calcite-type GaBO3 (space group R-3c) by PET-OMat-S (machine-learned potential) → V/N 8.9 Å³/atom; vs measured: volume = 8.53 Å³/atom (100 K, diffraction)
GeSi<sub>3</sub>C<sub>3</sub>Sn (space group P3m1), +1.6% uniaxial deformation along [11-20] by GFN1-xTB (tight binding) → V/N 14.5 Å³/atom
Ga2PAs (space group P213) by GGA-PBE → V/N 20.5 Å³/atom
ordered Sn<sub>0.5</sub>Ge<sub>0.5</sub>N (space group Ima2), under biaxial strain of -0.5% in the (001) plane by GGA-PBE → V/N 14.2 Å³/atom
Ti2NbVS8 (space group Pmmm) by AM05 (remark: doubtful) → V/N 18.9 Å³/atom
ordered In<sub>0.5</sub>Ga<sub>0.5</sub>As (space group Aem2) by MACE-MPA-0 (machine-learned potential) → V/N 26.7 Å³/atom
CuGaSe2 (space group P3m1) by SevenNet-l3i5 (machine-learned potential) → V/N 22.9 Å³/atom; vs measured: CuGaSe2 (I-42d): volume = 21.76 Å³/atom (293 K, diffraction)
ordered In<sub>0.25</sub>Ga<sub>0.75</sub>Te (space group P3m1), +1% uniaxial deformation along [1-100] by PBE+D3(BJ) → V/N 31.3 Å³/atom
GeGaSbSe<sub>4</sub> (space group I-4m2) by PET-OMat-S (machine-learned potential) → V/N 25.3 Å³/atom
ordered Hf<sub>0.5</sub>Zr<sub>0.5</sub>Si<sub>0.5</sub>Ge<sub>0.5</sub> (space group Pm) by r2SCAN meta-GGA → V/N 17.8 Å³/atom
ZrAgZnC<sub>2</sub> (space group I-4m2), under biaxial strain of -1.6% in the (001) plane by r2SCAN meta-GGA → V/N 18.5 Å³/atom
Ni3Cu3Sn2 (space group Pmm2), -1% uniaxial strain along [001] by MACE-MPA-0 (machine-learned potential) → V/N 13.6 Å³/atom